First-principles data

When Si<sub>Al</sub> in Al1 Cu1 (P-6m2) (on 1 of 18 sublattice sites) is calculated with GGA-PBE (remark: doubtful), the substitutional energy is 0.8 eV.
When C3 Hf2 N3 Zr4(100) surface (C2/m) (9.8 Å slab) is calculated with SevenNet-0 (machine-learned potential), the γ<sub>surf</sub> is 2.6 J/m².
We ran WC on a (0001)-oriented surface of quartz (SiO<sub>2</sub>) (P3<sub>2</sub>21) (7.3 Å slab) and found that its computed energy band gap is 3.9 eV. When bulk SiO2 (hexagonal, P3121) is measured, the band gap is 8.9 eV (direct).
We ran PBE+D4 on Mg2 O3 Zn1(010) surface (Immm) (4.3 Å slab) (remark: doubtful: it includes the strain energy of another functional's geometry) and found that its γ<sub>surf</sub> is 1.1 J/m².
When Ge2 Nb3 Se2 Ta1 (C2) is calculated with GGA-PBE, the average bond length from Nb to its 6 closest atoms is 2.638 Å and the average bond length from Ta to its 6 closest atoms is 2.650 Å.
When Hf2 O8 Ti1 Zr1 (P-42m) is calculated with GGA-PBE, the formation enthalpy is -3.4 eV atom⁻¹.
We ran GGA-PBEsol on the (101) surface of phi-AgIn2 (I4/mcm) (4.3 Å film) and found that its γ<sub>surf</sub> is 0.7 J/m².
We ran GGA-PBE on TiO<sub>2</sub>-II (Pbcn) and found that its mean atomic volume is 10 Å3/atom. In the lab, TiO2 (P42/mnm) shows a volume of 10.40 Å³/atom (diffraction).
We ran GGA-PBEsol on HfMoN2 (P-6m2) and found that its lattice constant a is 2.975 Å and its length of lattice vector c is 5.498 Å.
When a free-standing 2D crystal of Ge2 S1 Se1 (P2<sub>1</sub>/m) (3-layer-thick film) is calculated with rev-vdW-DF2, the energy of cleavage is 0.5 J/m².
When CuAu-type NaBi(110) surface (9.6 Å slab) is calculated with GGA-PBEsol (remark: doubtful), the γ<sub>surf</sub> is 0.3 J/m².
When B1 AlN(001) surface (10.1 Å slab) is calculated with r²SCAN+rVV10, the E<sub>vac</sub> − E<sub>CBM</sub> is 1.2 eV. Measurements on AlN (P63mc) find an electron affinity of 1.9 eV.
When Al2 Bi3 Ga1(010) surface (Imm2) (20.2 Å slab) is calculated with revPBE, the E<sub>vac</sub> − E<sub>CBM</sub> is 3.8 eV.
When neutral Fe<sub>Pt</sub> in L10 FePt (P4/mmm) (+1.6% biaxial (001) strain, 32-atom supercell, Fe-rich conditions) is calculated with SevenNet-0 (machine-learned potential), the E<sub>form</sub> is 0.9 eV.
When a neutral Te vacancy (site 2 of 2) in Zn6SSe3Te2 (P3m1) (36-atom cell) is calculated with GGA-PBE, the computed largest energy gap near the Fermi level is 0.646 eV and the computed HOMO-LUMO gap is 0.646 eV.
When the (11-20) surface of wurtzite BeTe (P63mc) (4.0 Å film) is calculated with HSE, the E<sub>vac</sub> − E<sub>CBM</sub> is 2.7 eV.
We ran GGA-PBEsol on Al2 Ni1 Pt1(110) surface (P4/mmm) (6.3 Å slab) and found that its γ<sub>surf</sub> is 1.5 J/m².
When neutral V<sub>Sr</sub> in As2 Fe2 Sr1 (I4/mmm) (25 atoms per supercell) is calculated with GGA-PBE, the density of states N(E) averaged over approximately E<sub>F</sub> ± 0.4 eV is 0.817 states/eV per atom.
We ran AM05 on Nb<sub>Ti</sub> in Ba1 O6 Sr1 Ti2 (Amm2) (on 1 of 8 sublattice sites) (remark: doubtful: it includes the strain energy of another functional's geometry) and found that its substitutional energy is 1.2 eV.
We ran GGA-PBE on the (010) surface of HfPtSi (Pnma) (7.7 Å film) (remark: doubtful: it includes the strain energy of another functional's geometry) and found that its γ<sub>surf</sub> is 2.4 J/m².
When Be4 S1 Se3 (P-43m) is calculated with mBJ, the computed largest energy gap near the Fermi level is 3.624 eV and the computed HOMO-LUMO gap is 3.624 eV.
When Bi1 S1 Sb1 Te2 (R3m) is calculated with MACE-MPA-0+D3(BJ) (machine-learned potential), the lowest zone-center optical phonon frequency (negative if imaginary) is 44.07 cm^-1.
When Sb<sub>Ge</sub> (site 3 of 5) in Ge1 Si1 W1 (Cm) (x_Sb = 6.67%) is calculated with r²SCAN+rVV10, the density of states N(E) averaged over approximately E<sub>F</sub> ± 0.4 eV is 0.163 states/eV per atom.
We ran GGA-PBE on Ge1 Si3 Ti2(100) surface (C2) (4.2 Å slab) and found that its E<sub>vac</sub> − E<sub>F</sub> is 4.2 eV.